corundum-type V2O3 (R-3c) by DFT (r2SCAN) => atomic volume 10.0 Å^3/atom; vs measured: volume 9.86 Å³/atom (diffraction)
V₂In (No. 139) by hybrid DFT (HSE06) => atomic volume 15.7 Å^3/atom
GaAl₆As₇ (No. 160) by GFN1-xTB (tight binding) => atomic volume 22.0 Å^3/atom
Sr₂CrO₂Cl₂ (No. 139) by DFT (PBEsol) (remark: not the ground state) => atomic volume 17.6 Å^3/atom
Ce3GaN (Pm-3m) by hybrid DFT (HSE06) (remark: doubtful) => atomic volume 24.8 Å^3/atom
MgW₄AlC₂ (No. 187) by MACE-MPA-0 (machine-learned potential) => atomic volume 13.7 Å^3/atom
Be3CdS2Se2 (R3m) by DFT (r2SCAN) => atomic volume 18.2 Å^3/atom
BaAgGa3 (Fmm2) by DFT (PBEsol) => atomic volume 22.2 Å^3/atom
MgLaScCd (No. 216), -1% uniaxial strain along [100] by DFT (PBEsol) => atomic volume 25.5 Å^3/atom
Mg₂ZrRh₄Ge (No. 123) by hybrid DFT (HSE06) => atomic volume 14.8 Å^3/atom
VZr₂CN₂ (No. 44) by DFT (r2SCAN) => atomic volume 11.3 Å^3/atom
NbCuZn₂ (No. 123) by DFT (r2SCAN) => atomic volume 14.2 Å^3/atom
zeta′-Au₅Sn, at 15 GPa by PET-OMAD-S (machine-learned potential) => atomic volume 16.3 Å^3/atom; vs measured: Au5Sn (R32) at ambient pressure: volume 17.88 Å³/atom (diffraction)
Ba₄MgIn (No. 123) by hybrid DFT (HSE06) => atomic volume 49.6 Å^3/atom
Mg₃Nb₂O₈ (No. 12), -3% uniaxial strain along [001] by MACE-MPA-0 (machine-learned potential) => atomic volume 12.2 Å^3/atom
Cd₂OS (No. 62) by DFT (PBEsol) => atomic volume 18.6 Å^3/atom